First-principles data

- rock-salt zirconium(III) nitride, (001) facet, 13.7 Å thick film: DFT-r2SCAN work function 2.1 eV; vs lab value: ZrN (Fm-3m): work function 3.9 eV
- monoclinic Ti3Sn2Sb2 (C2/m, no. 12), (110) facet, 8.0 Å thick film: PBE+SOC work function 4.0 eV
- orthorhombic ZrVP (Pnma, no. 62), (100) facet, 6.6 Å thick film: DFT-r2SCAN work function 4.6 eV
- MnCoPtNi, (110)-cut slab, slab thickness of about 8 Å, surface indexed in the ordered cell: DFT-PBE work function 4.9 eV
- InSe (Pnnm), (010) surface, 22.1 Å film: DFT-PBEsol work function 4.3 eV; vs lab value: InSe (R3m): work function 4.5 eV ((001) face, XPS secondary-electron cutoff)
- Ta2BP (R-3m), (11-20) surface, 6.7 Å film: revPBE work function 4.2 eV
- ε-Cu3Sn (Pmmn), (100) surface, 6.4 Å film: DFT (LDA) work function 4.9 eV
- CoTi, (110)-cut slab, ~12 Å thick: DFT-PBE work function 4.1 eV
- orthorhombic Ti2ZnSi (Pmmm, no. 47), (110) facet, 6.8 Å thick film: DFT-PBE work function 4.3 eV
- monoclinic B3N2P (Cm, no. 8), (010) facet, 4.0 Å thick film: PBE+D3(BJ) work function 5.8 eV
- rhombohedral IrAuIn4 (R-3m, no. 166), (11-20) facet, 6.9 Å thick film: DFT-PBE work function 4.3 eV
- β-brass (CuZn), (110) facet, 8.4 Å thick film: DFT-PBE work function 4.6 eV